crystal & symmetry & functional & result & experiment \\
\hline
InGaN2 & Pmc21 & MS1 & computed E$_{g}$ 0.62 eV & In0.5Ga0.5N (alloy, wurtzite, P63mc): band gap = 1.75 eV (film, 295 K, optical absorption) \\
Mg$_{5}$SSe$_{4}$ & Immm & r²SCAN & E$_{form}$ -1.50 eV/atom & - \\